Computed values

BaTiO3 in Amm2, -1.2% biaxial strain in the (001) plane | PBE | volume: 13.2 Å³ per atom [experiment: unstrained BaTiO3 (Amm2): volume 12.87 Å³/atom (diffraction)]
H2 Sc1 Ta1 in #47, +0.75% biaxial strain in the (001) plane | PET-OMat-S (machine-learned potential) | volume: 11.5 Å³ per atom
MnFePtNi in P4mm | MACE-MPA-0 (machine-learned potential) | volume: 13.3 Å³ per atom
Nb1 O4 Ti1 in #65, -2.25% uniaxial strain along [100] | r2SCAN | volume: 10.9 Å³ per atom